crystal & space group & lab value & theory & result \\
\hline
A15 PdV3 & Pm-3n, cubic & a = 4.816 Å (diffraction) & r²SCAN & ρ 7.853 g cm⁻³; mean distance to the closest neighbouring atom 2.464 angstrom; unit-cell edge length a 4.786 angstrom; average distance from the Pd site to its 12 nearest neighbors 2.676 angstrom \\
Al2PtRh & Fm-3m, cubic & - & r²SCAN & ρ 10.59 g cm⁻³; mean distance to the closest neighbouring atom 2.617 angstrom; unit-cell edge length a 6.044 angstrom; shortest Rh nearest-neighbor distance 2.617 angstrom \\
In2Sr & I4_1/amd, tetragonal & - & r²SCAN & ρ 5.421 g cm⁻³; mean distance to the closest neighbouring atom 3.078 angstrom; unit-cell edge length a 4.777 angstrom; unit-cell parameter c 17.04 angstrom; average distance from the In site to its 3 nearest neighbors 2.799 angstrom \\
MgCa2N6C6O6 & R-3, rhombohedral & - & HSE & ρ 2.771 g cm⁻³; mean distance to the closest neighbouring atom 1.459 angstrom; unit-cell edge length a 6.667 angstrom; unit-cell parameter c 16.65 angstrom; average distance from the Ca site to its 9 nearest neighbors 2.652 angstrom \\
HgCdPdRb2Cl8 & Cm, monoclinic & - & r²SCAN & ρ 4.047 g cm⁻³; mean distance to the closest neighbouring atom 2.511 angstrom; unit-cell edge length a 11.65 angstrom; b-axis length 6.781 angstrom; unit-cell parameter c 9.574 angstrom; ∠(a, c) of the conventional cell 108.4 ° \\
Na2Pt2P2S7O & Cm & - & r²SCAN & ρ 3.806 g cm⁻³; mean distance to the closest neighbouring atom 2.150 angstrom; unit-cell edge length a 10.28 angstrom; b-axis length 10.31 angstrom; unit-cell parameter c 7.753 angstrom; ∠(a, c) of the conventional cell 128.3 ° \\
CdHgO2 & P63/mmc & - & r²SCAN & ρ 8.721 g cm⁻³; unit-cell edge length a 3.490 angstrom; unit-cell parameter c 12.46 angstrom; average distance from the Cd site to its 6 nearest neighbors 2.315 angstrom \\
GeSnS2 & C2/m & - & r²SCAN & ρ 4.715 g cm⁻³; mean distance to the closest neighbouring atom 2.630 angstrom; unit-cell edge length a 13.06 angstrom; b-axis length 3.958 angstrom; unit-cell parameter c 7.086 angstrom; ∠(a, c) of the conventional cell 100.8 ° \\
Cu3Ni & P4/mmm, tetragonal & - & r²SCAN & ρ 9.296 g cm⁻³; mean distance to the closest neighbouring atom 2.488 angstrom; unit-cell edge length a 2.510 angstrom; unit-cell parameter c 7.068 angstrom; shortest Ni nearest-neighbor distance 2.481 angstrom \\
Ni4CaS6O2 & R-3m, rhombohedral & - & GGA-PBEsol & ρ 3.500 g cm⁻³; mean distance to the closest neighbouring atom 2.177 angstrom; unit-cell edge length a 6.349 angstrom; unit-cell parameter c 20.35 angstrom; O–neighbour distance averaged over the 3 closest atoms 1.979 angstrom; S–neighbour distance averaged over the 3 closest atoms 2.228 angstrom \\
BaNi2Si2N & I4/mmm & - & r²SCAN & ρ 5.804 g cm⁻³; mean distance to the closest neighbouring atom 2.111 angstrom; unit-cell edge length a 3.996 angstrom; unit-cell parameter c 11.64 angstrom; average distance from the Ni site to its 4 nearest neighbors 2.318 angstrom \\
Cd4TeSe3 & P-43m, cubic & - & r²SCAN & ρ 5.554 g cm⁻³; mean distance to the closest neighbouring atom 2.689 angstrom; unit-cell edge length a 6.244 angstrom; Te–neighbour distance averaged over the 4 closest atoms 2.797 angstrom; Se–neighbour distance averaged over the 4 closest atoms 2.674 angstrom \\
Mo3CP2 & R32, rhombohedral & - & r²SCAN & ρ 7.637 g cm⁻³; mean distance to the closest neighbouring atom 2.350 angstrom; unit-cell edge length a 5.449 angstrom; unit-cell parameter c 9.177 angstrom; P–neighbour distance averaged over the 6 closest atoms 2.402 angstrom; C–neighbour distance averaged over the 6 closest atoms 2.332 angstrom \\
NaNbO2 & R3m & - & r²SCAN & ρ 5.595 g cm⁻³; mean distance to the closest neighbouring atom 2.187 angstrom; unit-cell edge length a 2.949 angstrom; unit-cell parameter c 17.48 angstrom; average distance from the Na site to its 6 nearest neighbors 2.339 angstrom \\
Zr3O & P6_322, hexagonal & Zr3O (P6322): a = 5.617, c = 5.185 Å (powder, doped, neutron diffraction) & r²SCAN & ρ 6.694 g cm⁻³; mean distance to the closest neighbouring atom 2.273 angstrom; unit-cell edge length a 5.652 angstrom; unit-cell parameter c 5.195 angstrom; average distance from the Zr site to its 2 nearest neighbors 2.273 angstrom \\
SnTlAgCl5F & P1, triclinic & - & r²SCAN & ρ 4.224 g cm⁻³; mean distance to the closest neighbouring atom 2.388 angstrom; unit-cell edge length a 6.482 angstrom; b-axis length 6.529 angstrom; unit-cell parameter c 6.542 angstrom; mean nearest-neighbor distance dNN(F) 1.993 angstrom \\